First-principles data

Crystal & Symmetry & System & Theory & Remark & Calculated E_g^dir [eV] & experiment \\
\hline
wurtzite CdTe & P63mc & (10-10) surface, 16.1 Å film & PBE0@PBE & - & 2.385 & CdTe (P63mc): band gap 1.47 eV (film, UV-Vis absorption) \\
Cd2ZnSeTe2 & Imm2 & - & PBE0@PBE & - & 2.176 & - \\
cubic diamond (carbon) & - & (110) surface plane, 5.0 Å film, hydrogen-capped & PBEsol & - & 2.342 & bulk C (diamond, Fd-3m): smallest direct gap 7.3 eV (298 K) \\
sodium yttrium sulfide (NaYS2) & R-3m, No. 166 & (11-20) surface plane, 4.0 Å film & HSE06@PBE & - & 4.161 & - \\
CuPt-ordered InAlP2 & R3m, No. 160 & (11-20) surface plane, 8.0 Å film & HSEsol & - & 2.413 & Al0.5In0.5P (alloy, F-43m): smallest direct gap 2.69 eV (film, 5 K) \\
CdBiS2Br & C2/m, No. 12 & (110) surface plane, 7.8 Å film & HSE03 & - & 2.708 & - \\
H2Cd2O2BrCl & P3m1, No. 156 & (11-20) surface plane, 3.7 Å film & HSE06 & - & 4.811 & - \\
hexagonal yttria & P-3m1, No. 164 & - & HSE06@PBE & - & 6.069 & Y2O3 (Ia-3): band gap 5.6 eV (approximate) \\
hafnia (HfO2) & Pbca, No. 61 & (001) surface plane, 10.1 Å film & r2SCAN & - & 3.919 & bulk HfO2 (monoclinic, P21/c): smallest direct gap 5.61 eV (powder, 300 K, diffuse reflectance) \\
CsRbClI & R3m, No. 160 & (11-20) surface plane, 7.7 Å film & HSE06 & - & 4.282 & - \\
PbZnSSe & P3m1, No. 156 & (11-20) surface plane, 7.9 Å film & HSE06 & doubtful: the cells may differ in a second way, such as a distortion that only some of them made, so their differences needn't come from the stated change & 2.310 & - \\
anatase-type zirconium dioxide & I41/amd, No. 141 & (110) surface plane, 5.7 Å film & LDA & - & 3.869 & bulk ZrO2 (monoclinic, P21/c): smallest direct gap 5.3 eV (electron energy loss spectroscopy) \\
BiIr2NbS8 & Pmn21, No. 31 & atomically thin sheet, 1 layer & HSE06 & - & 0.942 & - \\
Na3LiAgCl3Br2 & Imm2, No. 44 & - & PBEsol & - & 2.953 & - \\
InGaSe2 & R3m, No. 160 & atomically thin sheet, 4 layers & PBE0@PBE & - & 1.718 & - \\
Zn3SSeTe & P3m1, No. 156 & (11-20) surface plane, 6.1 Å film & PBE0@PBE & - & 3.518 & - \\
GaAl3N4 & Cm, No. 8 & (010) surface plane, 4.7 Å film & HSE06@PBE & - & 3.054 & Al0.75Ga0.25N (alloy, wurtzite, P63mc): band gap 5.25 eV (film, 300 K, deep-UV photoluminescence) \\
WMoSe4 & Pmma, No. 51 & - & HSE06@PBE & - & 1.583 & WMoSe4 (alloy, P63/mmc): smallest direct gap 1.6 eV (80 K, reflectance) \\
ZnGa2S4 & I-42m & (101) surface, 18.6 Å film & r2SCAN & - & 2.374 & - \\
aluminum nitride (AlN) & Fm-3m, No. 225 & (001) surface plane, 10.1 Å film & PBE & - & 3.494 & AlN (F-43m): smallest direct gap 5.93 eV (film, spectroscopic ellipsometry) \\
aluminum antimonide (AlSb) & - & (110) surface plane, 4.4 Å film & SCAN & - & 1.785 & bulk AlSb (F-43m): smallest direct gap 2.2 eV (Gamma-point gap) \\
cassiterite (tin dioxide) & - & (110) surface plane, 10.1 Å film & HSE06@PBE & - & 2.243 & bulk SnO2 (P42/mnm): band gap 3.6 eV (300 K, optical) \\
Sb2SeTe2 & Cm, No. 8 & - & HSEsol & - & 0.347 & Sb2SeTe2 (alloy, R-3m): band gap 0.42 eV (98 K, FTIR) \\
GeSiO4 & Pmn21, No. 31 & (100) surface plane, 8.3 Å film & PBE0@PBE & - & 3.740 & - \\